Simulation summary

r2SCAN gives pyrochlore Sm2Zr2O7 (remark: 4f levels left out) a calculated bandgap energy of 3.82 eV.

r2SCAN gives monoclinic SrTiSiO5 (C2/c, monoclinic) a calculated bandgap energy of 3.33 eV.

r2SCAN predicts that orthorhombic Ni2VPb (Cmmm, orthorhombic) has a calculated bandgap energy of 0.00 eV.

HSE06 gives monoclinic SbAsO3 (Cc, monoclinic) a calculated bandgap energy of 4.58 eV.

HSE06 gives SrGd7Sc8HO15 (Cm) a calculated bandgap energy of 0.81 eV.

Experimentally, GaV4Se8 (F-43m) has a band gap of 0.17 eV (cubic lacunar spinel, single crystal, 300 K, infrared reflectivity). HSE06 gives cubic GaV4Se8 a calculated bandgap energy of 0.00 eV.

G0W0 with spin-orbit coupling predicts that monoclinic Ca3HfZrO7 (P21, monoclinic) has a calculated bandgap energy of 6.65 eV.

r2SCAN gives Ni3Ti-type ZrPd3 a calculated bandgap energy of 0.00 eV.